First-principles data

| Compound | Space group | Case | Method | Remark | Result | measured |
|---|---|---|---|---|---|---|
| lautite (CuAsS) | Pnma | neutral As vacancy, 24-atom cell, from the pure elements | DFT (LDA) | - | formation energy 1.5 eV | - |
| HfTaTi2Ge4Si4 | C222 | - | SCAN | - | density of states within about 0.4 eV of the Fermi level 0.265 states/eV per atom | - |
| InGaSeTe | - | neutral Se-on-Te antisite in a sheet, 36-atom cell | DFT-PBEsol | doubtful | ionization potential 5.0 eV | - |
| ordered Ta₀.₅Nb₀.₅C | P6̄m2, hexagonal | - | PW91 | - | density of states within about 0.2 eV of the Fermi level 0.807 states/eV per atom; mean Fermi velocity 3.590 10⁵ m/s | - |
| ordered PbS₀.₅Te₀.₅ | R3̄m, rhombohedral | - | DFT-r2SCAN | - | lattice constant a 4.423 Å; lattice constant c 21.62 Å; density 7.808 g/cm³; mean distance to the nearest neighbour 3.076 Å; shortest distance between two atoms 3.023 Å | - |
| (001)-oriented Pt₂Ir surface | Immm, orthorhombic | 8.3-Å-thick slab | DFT-PBE | - | mean distance to the nearest neighbour 2.687 Å; distance between the film's outermost nuclei 6.715 Å; shortest distance between two atoms 2.683 Å | - |
| L12 Ni₃Fe | - | - | BLYP | - | magnetic moment 1.2 μB/atom | saturation moment per atom = 1.183 μB (magnetic induction) |
| PtMnSb | F4̄3m, cubic | neutral Mn vacancy, supercell of 24 atoms | DFT-PBE | - | density of states within about 0.4 eV of the Fermi level 0.430 states/eV per atom; spin polarisation near the Fermi level 28.02 %; net spin moment of the cell 26.86 μB; largest spin moment on one atom 3.824 μB | - |
| Al₂Ga₃PAs₄ | R3m, rhombohedral | S replacing As (site 4 of 4), 25% S doping | DFT-PBEsol | doubtful | net spin moment of the cell 0.124 μB; largest spin moment on one atom 0.039 μB | - |
| Pt2GeSi | - | (100) film, about 7 Å thick ({110} on the underlying tetragonal axes), with Sn for the outermost Ge | DFT-PBEsol | - | mean distance to the nearest neighbour 2.466 Å; height between the outermost atoms 6.262 Å; distance from a replaced site to the nearest atom of the rest of the film 2.567 Å | - |
| Hg₂K | - | (110)-oriented film, ~11 Å thick, outermost Hg replaced by In | DFT-r2SCAN | - | work function 3.1 eV | - |
| chalcopyrite Ga₀.₅Al₀.₅N | - | Si replacing Al, substituted fraction x = 1/8 | DFT-PBEsol | - | theoretical widest gap near the Fermi level 2.675 eV; theoretical gap between filled and empty levels 0.000 eV | - |
| ordered Ge₀.₈₇₅Si₀.₁₂₅ | R3, rhombohedral | Sb replacing Ge (site 2 of 3), substituted fraction x = 1/28 | DFT-PBEsol | - | density of states within about 0.4 eV of the Fermi level 0.246 states/eV per atom | - |
| (101̄0)-oriented hexagonal Pd₂Ge surface | P6̄2m, hexagonal | 11.5-Å-thick slab | DFT (LDA) | - | density of states within about 0.2 eV of the Fermi level 0.282 states/eV per atom | - |
| (110)-oriented chalcopyrite InCuSe₂ surface | - | 4.1-Å-thick slab | DFT-PBEsol | - | ionization potential 5.3 eV | InCuSe2 (I-42d): ionisation energy = 5.65 eV (single crystal, (011) face, photoelectron spectroscopy) |
| ordered Sc₀.₂₅In₀.₇₅N | Pm3̄m, cubic | neutral N vacancy (next to 4 In and 2 Sc), supercell size: 32 atoms, reference: pure elements | DFT-PBEsol | - | formation energy 1.9 eV | - |
| Al₅N₂P₂As | R3m, rhombohedral | - | SevenNet-0 (machine-learned potential) | - | lowest optical phonon at the zone centre (negative if imaginary) 55.79 cm⁻¹ | - |
| In3Ga2As5 | Cm | neutral Ga vacancy (site 2 of 2), 30-atom cell, from the pure elements | SevenNet-0 (machine-learned potential) | - | formation energy 1.9 eV | - |
| alpha-GeSe | Pnma | sheet, 1 layer | DFT-PBEsol | - | electron affinity 3.5 eV | GeSe (Pnma): electron affinity = 4.27 eV (ionisation energy less the band gap) |
| ScSbSe₂Te | R3m, rhombohedral | - | DFT (LDA) | - | hole mass (harmonic mean over directions) 0.435 m_e; shear modulus (Hill average) 27.85 GPa; Young's modulus (Hill average) 68.94 GPa; elastic constant C11 92.75 GPa; elastic constant C12 27.42 GPa | - |
| monoclinic NaOH | P21/m | neutral F interstitial, 24-atom cell | DFT (LDA) | doubtful | net spin moment of the cell 0.000 μB; largest spin moment on one atom 0.000 μB | - |
| NbFeBa₂O₆ | P4/mmm, tetragonal | - | SCAN | not the ground state; doubtful: it includes the strain energy of another functional's geometry | formation energy -2.8 eV/atom | - |
| (112̄0)-oriented CuPt-ordered Al₀.₅Ga₀.₅As surface | - | 10.0-Å-thick slab | RPBE+D3 | - | ionization potential 4.9 eV | - |
| CuHf2Sb3 | P-4m2 | Co substituting for Cu, 1 in 4 | DFT-PBE | - | density of states within about 0.4 eV of the Fermi level 0.579 states/eV per atom | - |
| SnTi₂Sr₂BaO₉ | P3m1, trigonal | - | DFT-PBE | - | formation energy -2.8 eV/atom | - |
| Sn₃SiGe₂C₆ | Cm, monoclinic | - | HSE06@PBE | - | theoretical smallest direct gap 2.413 eV | - |
| Zn₂InYSi₂N₆ | P1, triclinic | - | revPBE | - | formation energy -0.8 eV/atom | - |
| (111)-oriented fluorite-type NiSi₂ surface | - | 9.3-Å-thick slab | DFT-PBEsol | - | surface energy 1.2 J/m2 | - |
| cubic antiperovskite Ca₃GeO | - | - | DFT (LDA) | - | volume 20 Å³/atom | volume = 21.14 Å³/atom (diffraction) |
| (101̄0)-oriented BiTlTe₂ surface | R3̄m, rhombohedral | 5.3-Å-thick slab | RPBE | - | electron affinity 4.4 eV | - |
| C40 NbSi₂ | P6₂22, hexagonal | - | RPBE | - | density of states within about 0.2 eV of the Fermi level 0.391 states/eV per atom | - |
| TaSiC₂ | P3m1, trigonal | Al replacing Si (site 3 of 3), 16.7% Al doping | DFT-PBE | - | density of states within about 0.4 eV of the Fermi level 0.318 states/eV per atom | - |